DFT results

[DFT-PBEsol] LaMo2Si2C (P4/mmm), +2.4% uniaxial strain along [110]: minimum optical phonon frequency ω_min at the Γ point (imaginary modes negative) = 116.6 cm-1
[DFT-HSE06] SnGeSi (P-3m1), +1.8% [11-20]/[1-100] shear strain: strain energy = 1.230 meV per atom, τ_shear = 0.847 GPa
[AM05] ordered Rb0.75K0.25H (Cmmm): formation enthalpy = -0.1 eV per atom
[GFN1-xTB (tight binding)] zinc-blende GaAs (F-43m): average volume per atom = 24 Å³/atom [expt.: volume 22.59 Å³/atom (diffraction)]
[SevenNet-0 (machine-learned potential)] CoRuVSi3 (R3m), +2% biaxial strain parallel to (0001), zero out-of-plane strain: strain energy = 12.27 meV per atom, ⟨σ∥⟩ (tension positive) = 6.476 GPa
[DFT-PBEsol] Al2PdNi3Mg2 (I4mm): aggregate compressional wave velocity VP = 5.565 km/s, aggregate shear-wave velocity VS = 2.829 km/s, Debye temperature from elastic constants = 398.5 K
[DFT-PBEsol] VBiSrBaO6 (R3): formation enthalpy = -2.4 eV per atom
[DFT-PBEsol] Ga2Al3As5 (Cm): theoretical lowest direct bandgap = 1.269 eV